compound	space group	case	theory	remark	result	lab value
dimorphite (As4S3)	-	-	r2SCAN+rVV10	-	unit-cell parameter a 9.148 Å; length of lattice vector b 7.949 Å; cell length c 10.197 Å	a = 11.21, b = 9.9, c = 6.58 Å (diffraction, on the paper's own axes)
ZrAu2	I4/mmm	-	SCAN	-	enthalpy of formation -0.82 eV atom⁻¹	-
HfAu	P4/nmm, tetragonal	-	PBE	-	enthalpy of formation -0.55 eV atom⁻¹	-
cubic BAs	F-43m	-	revPBE+D3	-	C33 282 GPa; C44 158 GPa; C66 158 GPa	C44 = 173 GPa (single crystal, 295 K, picosecond interferometry)
KAsSe2	Cc, monoclinic	cell and ions relaxed in r2SCAN+rVV10	QSGW	-	calculated lowest direct bandgap 3.45 eV	-
Co2TiGa	Fm-3m	-	r2SCAN+rVV10	-	atomic volume 12.2 Å^3/atom	volume = 12.47 Å³/atom (diffraction)
monoclinic GaTe	-	-	PBEsol	-	static dielectric constant 12.9	static permittivity = 9.66 (monoclinic, in the basal plane)
NaCl-type SrO	-	-	r2SCAN+D3	of the electrons alone, at long wavelengths	n 1.88; optical birefringence 0.000	refractive index = 1.871 (at 589 nm)
Cs2HgSn3S8	P2_12_12_1, orthorhombic	-	HSEsol	-	calculated electronic band gap 2.76 eV	band gap = 2.72 eV (orthorhombic)
MnBr2	P-3m1, trigonal	-	SCAN	-	atomic volume 27.5 Å^3/atom	-
demicheleite-(I) (BiSI)	-	-	HSEsol	-	enthalpy of formation -0.45 eV atom⁻¹	formation enthalpy = -116.3 kJ/mol (powder, 298 K, decomposition pressure measurements)
brown phase BaNd2CuO5	-	-	PBE+D3	of the electrons alone, at long wavelengths	n 2.37; optical birefringence 0.125	-
CdTe	-	-	r2SCANh	-	unit-cell parameter a 6.554 Å	a = 6.477 Å
1T-CrTe2	P-3m1	-	r2SCAN+rVV10	-	atomisation energy per atom 3.28 eV atom⁻¹	-
L12 YPt3	-	-	vdW-DF3-opt2	-	enthalpy of formation -1.03 eV atom⁻¹	formation enthalpy = -347.6 kJ/mol (direct synthesis calorimetry)
Ba2YCu4O8	Cmmm, orthorhombic	-	LDA	-	magnetic moment per atom 0.00 μB/atom	-